{"formula": "InC12", "case": "sheet, on the lattice of LiC12", "xc": "DFT-r2SCAN", "density of states within about 0.2 eV of the Fermi level [states/eV per atom]": 0.136}
{"formula": "Cs2CrClBr5", "sg": "I4mm", "case": "+1.2% biaxial strain parallel to (001)", "xc": "AM05", "net moment [μB per atom]": 0.25}
{"formula": "Ga2RuIr", "sg": "Fm-3m", "xc": "DFT-r2SCAN", "remark": "doubtful", "mean Fermi velocity [10⁵ m/s]": 8.646}
{"formula": "ZrSnSe2S2", "sg": "P-4", "case": "6 GPa", "xc": "DFT-PBEsol", "remark": "doubtful", "hole mass (harmonic mean over directions) [m_e]": 0.605}
{"formula": "AuBSe2", "sg": "I-42d", "xc": "DFT-r2SCAN", "remark": "without LO-TO splitting", "top optical phonon [cm⁻¹]": 556}
{"formula": "Mn4NiC2As", "sg": "P-6m2", "xc": "DFT-PBEsol", "volume [Å³ per atom]": 10.4}
{"formula": "MoNi4", "sg": "R-3m", "xc": "DFT-PBEsol", "computed band gap [eV]": 0.00, "measured": "MoNi4 (I4/m): band gap 0 eV (metallic, no gap)"}
{"formula": "fergusonite LuTaO4", "sg": "C2/c", "xc": "B1WC", "computed band gap [eV]": 5.51}